Calculated properties

With GLLB-SC, we obtain for the (010) surface of Ge2STe (Cm) (6.0 Å film) a calculated lowest direct bandgap of 1.626 eV.

With MS2, we obtain for ferroelectric sodium nitrite (remark: doubtful: it includes the strain energy of another functional's geometry) a formation energy per atom of -0.89 eV/atom. In experiments on it, the formation enthalpy is -358.65 kJ/mol (298 K).

Calculations on barium silver arsenide (BaAgAs) (P6₃/mmc) with HSEsol yield a calculated max. energy gap near EF of 0.561 eV and a calculated electronic gap between occupied and empty levels of 0.561 eV.

With PBEsol, we obtain for a Zr_{Hf}⁰ center in a sheet of Hf₂ZrS₄Te₂ (supercell of 36 atoms) an EA of 5.14 eV.

Calculations on a V_{Hf}⁰ center in scheelite-type hafnium germanate (supercell of 24 atoms) with PBE yield an average outward relaxation of the first-neighbor shell around the defect of 0.317 Å and a largest host-atom relaxation distance of 0.771 Å.

Calculations on HfZrN (Pmn21) with PBEsol yield a lattice constant a of 3.244 Å, a unit cell dimension b of 5.407 Å, a lattice parameter c of 5.263 Å, a crystal density of 10.21 g cm⁻³, a mean nearest-neighbour distance of 2.230 Å and a shortest nearest-neighbor distance of 2.219 Å.

Calculations on ordered W₀.₂₅Mo₀.₇₅S₀.₂₅Se₁.₇₅ (Cm) with PET-MAD-S 1.6+D3(BJ) (machine-learned potential) yield a volume per atom of 20.4 Å³/atom.

With PBEsol, we obtain for magnesium tantalum vanadium oxide (MgTaVO₆) (Amm2) a direction-averaged optical dielectric constant of 3.338 and a direction-averaged n(0) of 1.827.

Calculations on the (110) surface of Ba2PtH6 (Cmce) (10.9 Å film) with PBE yield an EA of 1.63 eV.

Calculations on the (0001) surface of In2S3 (R-3c) (5.9 Å film) with rSCAN (remark: doubtful: it includes the strain energy of another functional's geometry) yield a surface energy of 0.34 J/m².

Calculations on the (110) surface of Zr2PdZn (P4/mmm) (7.1 Å film) with PBE (remark: doubtful: it includes the strain energy of another functional's geometry) yield a surface energy of 1.56 J/m².

With r²SCAN, we obtain for an Ag_{Hg} center (site 3 of 3) in ordered Mg₀.₂Cd₀.₂Hg₀.₆S (Imm2) (16.7% Ag doping) a lattice constant a of 4.127 Å, a unit cell dimension b of 4.119 Å, a lattice parameter c of 29.27 Å, an average bond length at the dopant site (4 nearest neighbors) of 2.518 Å and a per-atom volume change ΔV/V0 of -1.201 %.

Calculations on the (001) surface of orthorhombic nickel germanide (11.7 Å thick) with LDA yield a density of states within about 0.2 eV of the Fermi energy of 0.482 states/eV per atom.

Calculations on the (110) surface of HfTiO4 (Pmc21) (7.1 Å film) with PBEsol yield an IP of 7.57 eV.

Calculations on a sheet of CuI (P3m1) (1 layer) with r2SCAN+D3(BJ) yield a harmonic average of the effective mass of holes over crystal directions of 0.572 mₑ.

Calculations on a (110) film of NiAl (about 14 Å thick, with Mg for the outermost Al) with PBEsol yield a density of states within about 0.2 eV of the Fermi energy of 0.445 states/eV per atom.

With PBEsol, we obtain for Be (P63/mmc) a lattice constant a of 2.259 Å, a lattice parameter c of 3.556 Å, a crystal density of 1.904 g cm⁻³, a mean nearest-neighbour distance of 2.205 Å and a mean separation ⟨d⟩ between beryllium and its 12 closest neighbors of 2.232 Å. Experiment gives it a = 2.286, c = 3.585 Å (A3 (hexagonal close-packed), 298 K) and a density of 1.85 g/cm³ (α).

With rev-vdW-DF2, we obtain for intermetallic AgPt (P4/mmm) a compression modulus of 168 GPa.

With PBE, we obtain for GeSi₂ (Cm) a lattice constant a of 20.41 Å, a unit cell dimension b of 3.931 Å, a lattice parameter c of 6.803 Å and a β angle of the conventional unit cell of 109.5 °.

Calculations on ordered In₀.₂₅Ga₀.₇₅Se₀.₅S₀.₅ (P3m1) with PBE+D3(BJ) yield a calculated max. energy gap near EF of 0.943 eV and a calculated electronic gap between occupied and empty levels of 0.943 eV.

With r2SCAN+rVV10, we obtain for intermetallic MnFe₂Co₂ (Immm) a calculated band gap Eg of 0.00 eV.

Calculations on a neutral Ge vacancy (site 1 of 2) in Ge3N4 (P31c) (28-atom cell) with PBEsol (remark: doubtful: differences from other cells or methods may come from unequal k-meshes, smearings or other settings) yield a highest spin moment of any atom of 0.377 μB.

Calculations on CsRbPbSnCl₆ (P2/m) with PBE (remark: doubtful: it includes the strain energy of another functional's geometry) yield a mixing energy relative to Cs₂PbSnCl₆ and Rb₂PbSnCl₆ in the P4/m structure of 1.573 meV/atom.

With PBEsol, we obtain for the (100) surface of magnesium zinc oxide (MgZn₂O₃) (C2) (9.7 Å thick) a mean nearest-neighbour distance of 1.927 Å, a film thickness t from the outermost nuclear positions of 8.085 Å and a shortest nearest-neighbor distance of 1.852 Å.

Calculations on a V_{Cl}⁰ center in ZrPCl (P3m1) ((0001)-oriented, in-plane biaxial strain of +2.4%, supercell size 27 atoms) with PBE+D3(BJ) yield an average outward relaxation of the first-neighbor shell around the defect of 0.141 Å and a largest host-atom relaxation distance of 0.168 Å.

With PBEsol, we obtain for palladium indium arsenide (Pd₅InAs) (P4/mmm) a lattice constant a of 3.987 Å and a lattice parameter c of 6.970 Å. In the lab, it shows a = 3.986, c = 6.981 Å (powder XRD).

With PBEsol, we obtain for the (100) surface of intermetallic FeCoNi (C2/m) (6.0 Å thick) a density of states within about 0.2 eV of the Fermi energy of 0.933 states/eV per atom, a spin polarisation in the vicinity of the Fermi level of -65.57 % and a highest spin moment of any atom of 2.695 μB.

Calculations on the (010) surface of GeSiO4 (Cmmm) (12.3 Å film) with PBEsol+D3(BJ) (remark: doubtful: it includes the strain energy of another functional's geometry) yield a surface energy of 1.59 J/m².

Calculations on Hf2VRe3 (P63/mmc) with PBE yield a calculated band gap Eg of 0.00 eV.

With r2SCAN+rVV10, we obtain for a sheet of ZrS₃ (zirconium trisulfide) an IP of 6.25 eV.

Calculations on O substituting for N (site 4 of 4) in GeSi2N4 (Cc) (1 in 16) with PW91 (remark: doubtful: it includes the strain energy of another functional's geometry) yield a substitutional energy of 0.79 eV.

Calculations on the (11-20) surface of LiGaSe2 (R3m) (6.1 Å film) with optB88-vdW (remark: doubtful: it includes the strain energy of another functional's geometry) yield a surface energy of 0.45 J/m².